First-principles data

GGA-PBEsol predicts that Al₃Co₂Mg (space group P4/mmm, no. 123) has a volume of 13.7 Å³ per atom. r²SCAN gives Ni₃FeB₂ (space group Fmm2, no. 42) (remark: not the ground state) a volume of 8.7 Å³ per atom. r²SCAN gives ordered In₀.₄Sc₀.₆N (space group R3m, no. 160) a volume of 14.9 Å³ per atom. MS-B86bl predicts that Ir₂Sc₃YMg₄ (space group Amm2, no. 38) ((010) plane strained biaxially by -0.75%) has a volume of 21.9 Å³ per atom. r²SCAN predicts that Zn₂MgBeTe₄ (space group P4̄2m, no. 111) has a volume of 28.2 Å³ per atom. HSE06+D3(BJ) gives HgP₂ (space group P6₃/mmc, no. 194) (8 GPa) (remark: doubtful: it relaxed to a cell whose proportions differ from the given one's by over 8%) a volume of 17.2 Å³ per atom. optB88-vdW predicts that MgZn2O3 (space group P3m1) (+3% biaxial strain in the (0001) plane) has a volume of 12.7 Å³ per atom. GGA-PBEsol gives Pt₂FeSc (space group C2/m, no. 12) a volume of 14.8 Å³ per atom. r²SCAN+SOC predicts that Rh₃TiHf₂ (space group P4/mmm, no. 123) has a volume of 16.3 Å³ per atom. AM05 gives Ti2NbCu (space group Fm-3m) a volume of 15.2 Å³ per atom. r²SCAN gives WCs₂O₂S₂ (space group C2/c, no. 15) ((001) plane strained biaxially by -1.5%) a volume of 28.7 Å³ per atom. r²SCAN+D3(BJ)-ATM gives Ta5Cu (space group Cmmm) a volume of 17.0 Å³ per atom. optB88-vdW predicts that YIr2Sn (space group I4/mmm) has a volume of 18.8 Å³ per atom. HSEsol gives MgZrRuRh (space group F-43m) a volume of 15.5 Å³ per atom. GGA-PBEsol predicts that Ba₃Se₂Te (space group P3̄m1, no. 164) has a volume of 37.2 Å³ per atom. mBEEF gives δ′-NbN (space group P6₃/mmc, no. 194) a volume of 10.5 Å³ per atom. In the lab, it shows a volume of 10.55 Å³/atom (diffraction). AM05 gives HgO (space group Pm3̄n, no. 223) a volume of 21.9 Å³ per atom. Experimentally, HgO (Imm2) has a volume of 16.13 Å³/atom (diffraction). HSE gives Mo₃Ti₂Nb (space group Amm2, no. 38) a volume of 16.0 Å³ per atom. GGA-PBEsol gives InHg₂AgSe₃S (space group Cm, no. 8) a volume of 27.1 Å³ per atom. GGA-PBEsol predicts that ordered K₀.₅Na₀.₅ZnBi (space group P4mm, no. 99) has a volume of 28.2 Å³ per atom. r²SCAN gives YSc₂ (space group I4/mmm, no. 139) a volume of 27.7 Å³ per atom. rev-vdW-DF2 gives NbS₂F₂ (space group P1̄, no. 2) (4 GPa) a volume of 15.4 Å³ per atom. r²SCAN gives IrLaSi₃ (space group I4mm, no. 107) a volume of 18.1 Å³ per atom. As measured, it has a volume of 17.99 Å³/atom (diffraction). HSE12 predicts that HgCs₂F₅ (space group P4/mmm, no. 123) has a volume of 24.1 Å³ per atom. r²SCAN predicts that Ta6C5 (space group C2/m) has a volume of 12.0 Å³ per atom. HSE predicts that TaYAs (space group I4/mmm, no. 139) has a volume of 20.3 Å³ per atom. PBE0-1/3 predicts that Ba₂SeH₂ (space group P3̄m1, no. 164) has a volume of 27.1 Å³ per atom. PET-OMat-S (machine-learned potential) predicts that CuAu-ordered Ga₀.₅Al₀.₅As (1 GPa) has a volume of 23.3 Å³ per atom. MACE-MPA-0 (machine-learned potential) predicts that AuAg₂Y₂Ca (space group I4mm, no. 107) has a volume of 24.5 Å³ per atom. PET-OMat-S (machine-learned potential) gives ordered HgS₀.₂₅Se₀.₅Te₀.₂₅ (space group R3m, no. 160) a volume of 31.3 Å³ per atom. SevenNet-l3i5 (machine-learned potential) gives K₄Br₂IClF₄ (space group Amm2, no. 38) a volume of 26.0 Å³ per atom. PET-OMAD-S (machine-learned potential) predicts that Ti₂Nb₃HfN₆ (space group P3m1, no. 156) has a volume of 10.2 Å³ per atom.